{"formula": "VO", "sg": "Cmcm", "case": "(110) surface, on: cation, u: V 3", "xc": "r2SCAN+U with 3 eV on V", "remark": "with the H2O split", "cation-site H2O adsorption energy [eV]": -1.23, "relative energy of adsorption ΔE_ad(CO) − ΔE_ad(H2O) at a surface metal or metalloid ion [eV]": 0.08}
{"formula": "tetragonal Ag1 Cr8 Mg2 Pd9 Pt4", "sg": "P4/mmm", "xc": "DFT-r2SCAN", "modulus of rigidity (G) [GPa]": 76, "Young modulus [GPa]": 195}
{"formula": "monoclinic H4 Li1 Y1", "sg": "P2_1/m", "xc": "DFT-r2SCAN", "average volume per atom [A^3/atom]": 9.0}
{"formula": "monoclinic Co3 Li1 O6", "sg": "C2/m", "xc": "DFT-r2SCAN", "computed band gap [eV]": 0.44}
{"formula": "trigonal B12 Hg4 Sc7", "sg": "P-3m1", "xc": "DFT-r2SCAN", "enthalpy of formation [eV atom⁻¹]": -0.73}
{"formula": "tetragonal Be1 Pt1", "sg": "P4/mmm", "xc": "DFT-r2SCAN", "average volume per atom [A^3/atom]": 11.4}
{"formula": "KWO3", "sg": "Pn-3", "xc": "DFT-r2SCAN", "total magnetic moment per atom [μ_B/atom]": 0.00}
{"formula": "orthorhombic Cs2 Hg3 Te4", "sg": "Ibam", "xc": "r2SCAN+rVV10", "total magnetic moment per atom [μ_B/atom]": 0.00}
{"formula": "NaAg2MgZnGa3S8", "sg": "P2", "case": "(101) surface", "xc": "DFT-r2SCAN", "specific surface energy [J m⁻²]": 0.51}
{"formula": "cubic C15 Hf10 Ta6", "sg": "Im-3m", "case": "neutral C-site vacancy", "xc": "DFT-r2SCAN", "energy to create a vacancy of the most electronegative constituent [eV]": 1.61, "change in net magnetic moment per vacancy [Bohr magnetons]": 0.00}
{"formula": "Ti7TcO16", "sg": "P21/m", "xc": "DFT-r2SCAN", "mass density [g/cm³]": 4.14, "energy above the convex hull of competing phases [meV per atom]": 24, "crystal binding energy relative to isolated atoms [eV atom⁻¹]": 6.62}
{"formula": "cubic Ba1 Pb3 S4", "sg": "Pm-3m", "xc": "r2SCAN+rVV10", "modulus of rigidity (G) [GPa]": 29, "Young modulus [GPa]": 74}
{"formula": "tetragonal In14 N9", "sg": "I-4m2", "xc": "r2SCAN+rVV10", "area-averaged γ of the equilibrium crystal shape (ECS) [J m⁻²]": 0.94, "fractional area of the dominant set of symmetry-equivalent faces on the Wulff polyhedron [%]": 54, "particle flatness (Wulff model)": 2.2, "elongation ratio of the Wulff shape": 1, "equilibrium morphology sphericity": 0.79, "formation energy ΔE_f for a 5 nm crystallite [eV atom⁻¹]": 0.081}
{"formula": "orthorhombic Al1 Mo1 Si1", "sg": "Pnma", "xc": "DFT-r2SCAN", "mass density [g/cm³]": 5.88, "energy above the convex hull of competing phases [meV per atom]": 135, "crystal binding energy relative to isolated atoms [eV atom⁻¹]": 4.92, "total density of states (TDOS) at E_F [per eV per atom]": 0.50}
{"formula": "CaYO(BO3)", "sg": "Pnma", "xc": "DFT-r2SCAN", "total magnetic moment per atom [μ_B/atom]": 0.00}
{"formula": "orthorhombic Cd2 Hg1 Rb2 Te4", "sg": "Ibam", "case": "(1 2 3) surface", "xc": "r2SCAN+rVV10", "specific surface energy [J m⁻²]": 0.30}
{"formula": "Rb2SrB3CN2", "sg": "C2", "xc": "r2SCAN+rVV10", "remark": "the magnetic order is undecided", "maximum local moment m_max [Bohr magnetons]": 0.06, "net magnetization [T]": 0.02, "absolute spin polarisation at the Fermi level [%]": 5}
{"formula": "triclinic In3 Mg4 S16 Sc5", "sg": "P1", "case": "(-1 1 1) surface", "xc": "r2SCAN+rVV10", "specific surface energy [J m⁻²]": 0.91}
{"formula": "tetragonal Ag1 B1 Hg2 Se4", "sg": "I-4", "case": "H in an interstitial position", "xc": "a hydrogen-like model (on r2SCAN's band mass)", "remark": "a hydrogen-like estimate", "donor depth below E_c [eV]": 0.00, "energy separation between the deepest defect level and the nearest band edge [eV]": 0.00}
{"formula": "monoclinic Cs1 Te1 Tl1", "sg": "P2_1/m", "xc": "DFT-HSE06", "computed band gap [eV]": 1.92}
{"formula": "rhombohedral Ba1 Mn15 S16", "sg": "R-3m", "xc": "DFT-HSE06", "computed band gap [eV]": 2.58}
{"formula": "alpha-oxovanadium(IV) sulfate", "xc": "DFT-r2SCAN", "average volume per atom [A^3/atom]": 11.4, "lab value": "volume = 11.48 Å³/atom (diffraction)"}
{"formula": "orthorhombic Fe1 Mn3", "sg": "Pmmm", "case": "(0 1 3) surface", "xc": "DFT-r2SCAN", "specific surface energy [J m⁻²]": 1.92}
{"formula": "RbNaCa2I6", "sg": "C2/m", "xc": "r2SCAN+rVV10", "enthalpy of formation [eV atom⁻¹]": -1.73}
{"formula": "orthorhombic trinickel boride (Ni3B)", "sg": "Pnma", "case": "(1 1 1) surface, non-spin-polarized", "xc": "r2SCAN+rVV10", "specific surface energy [J m⁻²]": 2.94}
{"formula": "triclinic Au1 Bi15 F32 O8", "sg": "P1", "xc": "r2SCAN+rVV10", "total magnetic moment per atom [μ_B/atom]": 0.00}
{"formula": "CaHf4N6", "sg": "P2/m", "xc": "DFT-HSE06", "computed band gap [eV]": 2.37}
{"formula": "W35C37", "sg": "Amm2", "case": "(111) surface", "xc": "DFT-r2SCAN", "specific surface energy [J m⁻²]": 3.70}
{"formula": "orthorhombic Ga2 Nb1", "sg": "Pnma", "case": "O in an interstitial position", "xc": "DFT-r2SCAN", "net spin moment change of the simulation cell after inserting one oxygen atom [Bohr magnetons]": 0.00}
{"formula": "BaCaSiO4", "sg": "P212121", "xc": "an estimate of Ce³⁺'s light (r2SCAN+U ΔSCF and a learned potential's force constants)", "estimated Ce³⁺ Stokes shift [eV]": 0.32, "estimated FWHM of each of the two Ce³⁺ emission bands at 300 K [meV]": 227}
{"formula": "monoclinic C24 Hf20 K1 Se4 Ta6", "sg": "P2/m", "xc": "DFT-r2SCAN", "enthalpy of formation [eV atom⁻¹]": -1.05}
{"formula": "orthorhombic Ba1 Hf2 O7 S1 Sr3", "sg": "Cmmm", "case": "(0 0 1) surface", "xc": "DFT-r2SCAN", "specific surface energy [J m⁻²]": 0.55}